Calculated properties

compound, space group, case, functional, strong-absorption onset (α = 10 μm⁻¹) [eV], R(589 nm) [%], real part of the complex refractive index at 589 nm, k (589 nm), real part of the complex refractive index at 193 nm, k (193 nm), measured
tetragonal BiOBr, P4/nmm, -3% biaxial strain in the (001) plane, GW (G0W0@PBE), 5.007, 17.20, 2.417, 0.000, 3.129, 1.940, "BiOBr (layered BiOBr, P4/nmm): refractive index 2.2 (nanostructure, at 1550 nm, in the basal plane, spectral ellipsometry)"
Hg₃PbS₂Se₂, Cmm2, -, HSE06, 2.127, 30.69, 3.420, 0.448, 1.662, 1.775, -
YGeTaO₆, P312, -2% (0001) biaxial strain, PBEsol, 4.328, 14.67, 2.241, 0.000, 2.103, 0.770, -
Sr₄Zr₃O₁₀, I4/mmm, -, RS-DDH, 6.567, 9.689, 1.904, 0.000, 2.474, 0.075, -